Computed values

compound & space group & measured & theory & energy of formation [eV per atom] \\
\hline
Co2FeAl & Fm-3m & Co2FeAl (alloy, Pm-3m): formation enthalpy = -90 kJ/mol, or -0.2332 eV/atom (298 K, high-temperature direct synthesis calorimetry) & TM & -0.4 \\
FeCo2Ni & I-4m2 & - & r2SCAN & -0.1 \\